Computed values

crystal; space group; system; experiment; method; remark; result
orthorhombic LaMgSe3TeY; Pnma, No. 62; Mg-site Li (Li_Mg); -; the study of a defect (r2SCAN, against HSE06's band edges, with one trapped carrier's self-interaction removed); -; defect formation enthalpy at mid-gap E_F under the growth conditions most favourable to the defect 0.27 eV
rhombohedral Co3MnTa2 (01-15) surface; R-3m, No. 166; -; -; r²SCAN; -; surface energy per unit area 2.67 J/m²
KLaCo3Ge3; P4/nmm; -; -; r2SCAN+rVV10; -; bulk modulus B_0 47 GPa
rhombohedral Ba2Ga10Ir2La5Sr; R-3m, No. 166; -; -; r2SCAN+rVV10; -; volume per atom 27.8 Å³ per atom
orthorhombic Hg4S3Se; Pmn21, No. 31; -; -; r2SCAN+rVV10; with most of the surface rearranged; "crystal elongation from the Wulff construction 1.37; flatness of the equilibrium crystal shape 1.07; mean surface energy of the equilibrium morphology 0.32 J/m²; ΔE_f (5 nm particle) -0.135 eV per atom; sphericity Ψ of the equilibrium particle shape 0.92"
MnAlSi62; R3m; -; -; r2SCANh; the magnetic order is undecided; magnetic moment 0.03 μ_B/atom
cubic As4NbZr3; Pm-3m, No. 221; -; -; r²SCAN; -; magnetic moment 0.00 μ_B/atom
monoclinic GaLiMg2N4Sr2; C2/m, No. 12; -; -; r²SCAN; -; optical dielectric constant calculated with r2SCAN 5.59
tetragonal BMn3; P42/n, No. 86; -; -; r²SCAN; -; theoretical band gap E_g 0.00 eV
rhombohedral Ca2Li6O6Pb; R-3, No. 148; -; -; r²SCAN; -; "crystal density 4.26 g/cm3; signed distance to the hull of all other phases (positive above) 78 meV atom⁻¹; cohesive energy E_c 4.37 eV per atom"
tetragonal Ga2P4SnZn (102) surface; I-42m, No. 121; slab: large; -; the study of adsorption in HSE06+D4 (starting from r2SCAN's structures); -; adsorption energy of hydrogen from HSE06 with the D4 dispersion correction -0.62 eV
orthorhombic N6Nb5; Cmmm, No. 65; -; N6Nb5 (P63/mcm): volume = 11.02 Å³/atom (diffraction); r²SCAN; -; volume per atom 11.3 Å³ per atom
triclinic GeO5Sc2; P-1, No. 2; -; -; r²SCAN; -; bulk modulus B_0 130 GPa
Zn2TiSnN4; Pmn21; (010) surface; -; r²SCAN; -; surface energy per unit area 1.00 J/m²
CdZnPBr; Pna21; (010) surface; -; r2SCAN+rVV10; -; surface energy per unit area 0.47 J/m²
cubic GeHfO6Sr2; Fm-3m, No. 225; -; -; r²SCAN; -; magnetic moment 0.00 μ_B/atom
orthorhombic Ag3InK2 (101) surface; Pmma, No. 51; -; -; r²SCAN; -; surface energy per unit area 0.40 J/m²
rhombohedral Ca8Sn2Te9; R-3m, No. 166; -; -; r²SCAN; -; magnetic moment 0.00 μ_B/atom
rhombohedral Al8CaNi7 (0001) surface; R3m, No. 160; nonmagnetic calculation; -; r²SCAN; -; surface energy per unit area 0.95 J/m²
tetragonal AlCoSr; P4/nmm, No. 129; -; -; r²SCAN; -; "crystal density 4.04 g/cm3; signed distance to the hull of all other phases (positive above) 262 meV atom⁻¹; cohesive energy E_c 3.47 eV per atom; DOS(E_F) 0.45 per eV per atom"
orthorhombic Ag5InLa; Pnma, No. 62; -; -; r²SCAN; -; "crystal density 9.00 g/cm3; signed distance to the hull of all other phases (positive above) 3 meV atom⁻¹; cohesive energy E_c 3.20 eV per atom; DOS(E_F) 0.50 per eV per atom"
monoclinic Al4Cd5S11; C2, No. 5; -; -; r2SCAN+rVV10; -; theoretical band gap E_g 2.41 eV
GdAg12Cd11ZnGa11Te36; Cm; -; -; r2SCAN+rVV10; -; bulk modulus B_0 45 GPa
trigonal N48W31; P-31m, No. 162; interstitial H (H_i); -; r²SCAN; -; "binding energy for single-H insertion 2.24 eV; volume change on inserting one H atom 0.0 Å^3"
triclinic IrLa8Nb7O48Ti7W; P1, No. 1; -; -; r2SCANh; -; theoretical band gap E_g 2.02 eV
monoclinic AgCaIO6Sr (011) surface; P21, No. 4; -; -; r²SCAN; -; surface energy per unit area 0.73 J/m²
trigonal CoFePt7; P312, No. 149; -; -; r²SCAN; -; "modulus of rigidity 85 GPa; Young's modulus 230 GPa"
cubic LuN8Ti7; Fm-3m, No. 225; -; -; r²SCAN; -; "modulus of rigidity 191 GPa; Young's modulus 466 GPa"
rhombohedral C2UZr (10-14) surface; R-3m, No. 166; -; -; r²SCAN; -; r2SCAN molecular adsorption energy of NH3 -0.71 eV
orthorhombic Al2C3N6; Imm2, No. 44; -; -; r²SCAN; -; ΔE_f -0.46 eV per atom
Ti2PTe2; R-3m; -; -; r2SCAN+rVV10; -; "crystal density 5.73 g/cm3; signed distance to the hull of all other phases (positive above) -11 meV atom⁻¹; cohesive energy E_c 4.72 eV per atom; DOS(E_F) 0.40 per eV per atom"
rhombohedral B6Fe3Li2Ni18 (0001) surface; R-3m, No. 166; -; -; RPBE; -; "DFT-RPBE adsorption energy E_ads of H -0.52 eV; RPBE E_ad(OH) -0.44 eV; RPBE adsorption energy difference ΔE_H − ΔE_OH -0.07 eV"